Simulation summary

[r²SCAN] tetragonal cadmium germanium nitride (#122): atomic volume = 13 A^3/atom
[r2SCAN+rVV10] monoclinic CaPt3ZnAl intermetallic (#10): atomic volume = 17 A^3/atom
[HSE] rhombohedral strontium rhodium fluoride (SrRhF6) (#148) (remark: doubtful: it relaxed to a cell whose proportions differ from the given one's by over 8%): atomic volume = 18 A^3/atom
[SevenNet-0 (machine-learned potential)] cubic Ni2In intermetallic (#227): atomic volume = 14 A^3/atom; vs expt.: Ni2In (P63/mmc): volume 13.56 Å³/atom (diffraction)
[LAK] tetragonal ordered Ga0.2Al0.8P0.4As0.6 (#119), -1.5% uniaxial strain along [110]: atomic volume = 22 A^3/atom
[SCAN+rVV10] AgInI4 (I-4): atomic volume = 40 A^3/atom
[GGA-PBEsol] rhombohedral tantalum niobium tungsten carbide (Ta2NbWC3) (#160): atomic volume = 12 A^3/atom
[MACE-MPA-0 (machine-learned potential)] orthorhombic Mn3Fe2NiAl6 intermetallic (#65): atomic volume = 12 A^3/atom
[GGA-PBEsol] tetragonal BeOsSn intermetallic (#107): atomic volume = 14 A^3/atom
[DFT-LDA] Cu3Au-type CrPt3: atomic volume = 14 A^3/atom; vs expt.: volume 14.52 Å³/atom (diffraction)
[GGA-PBEsol] monoclinic Ga3BAsSb2P (#6): atomic volume = 22 A^3/atom
[Hartree-Fock] chalcopyrite CuAlSe2 (I-42d): atomic volume = 25 A^3/atom; vs expt.: volume 21.54 Å³/atom (diffraction)
[r²SCAN] hexagonal Ca2NI (#194), at 0.5 GPa: atomic volume = 23 A^3/atom
[PET-MAD-S 1.6 (machine-learned potential)] tetragonal barium copper arsenide (BaCu2As2) (#123): atomic volume = 21 A^3/atom
[GGA-PBEsol] monoclinic yttrium zirconium nitride (Y2ZrN3) (#12): atomic volume = 13 A^3/atom
[r²SCAN] Cs4H2ClBr (P2/m), at 6 GPa: atomic volume = 29 A^3/atom
[GGA-PBEsol] monoclinic barium lanthanum nitride (BaLaN4) (#5): atomic volume = 16 A^3/atom
[rigid-ion Morse (force field)] K2NiF4-type dicalcium silicate, +2% biaxial strain in the (100) plane: atomic volume = 11 A^3/atom; vs expt.: unstrained Ca2SiO4 (P21/c): volume 12.32 Å³/atom (diffraction)
[HSE12] RuCu (P4mm): atomic volume = 13 A^3/atom
[PET-OMat-S (machine-learned potential)] CoAu5 (Cmmm) (remark: not the ground state; doubtful: it relaxed to a cell whose proportions differ from the given one's by over 8%): atomic volume = 17 A^3/atom
[HSE03] cubic AgMgBi intermetallic (#216), at 3 GPa: atomic volume = 24 A^3/atom
[GGA-PBEsol] monoclinic Au2CdSnS3Te (#8): atomic volume = 25 A^3/atom
[DFT-LDA] tetragonal lead germanide (PbGe3) (#122): atomic volume = 27 A^3/atom
[PET-OMat-S+D3(BJ) (machine-learned potential)] rhombohedral NaZnSH (#166): atomic volume = 16 A^3/atom
[AM05] cubic CsNa2Bi intermetallic (#225): atomic volume = 34 A^3/atom
[HISS] orthorhombic yttrium aluminum silicide (Y2AlSi2) (#71): atomic volume = 20 A^3/atom; vs expt.: volume 20.17 Å³/atom (diffraction)
[r²SCAN] orthorhombic barium zinc aluminum germanide (BaZn2AlGe) (#42): atomic volume = 22 A^3/atom
[r²SCAN] rhombohedral ordered Mg0.2Cd0.2Zn0.6S (#160): atomic volume = 21 A^3/atom
[GGA-PBEsol] tetragonal Pd3Cu intermetallic (#139): atomic volume = 14 A^3/atom
[HSE] Zn3SSeTe (Imm2): atomic volume = 24 A^3/atom
[r²SCAN] SrCu4Sb2 (R-3m): atomic volume = 19 A^3/atom
[MACE-MPA-0 (machine-learned potential)] monoclinic indium copper gallium oxide (In2CuGa3O6) (#12), +1.5% biaxial strain in the (001) plane: atomic volume = 13 A^3/atom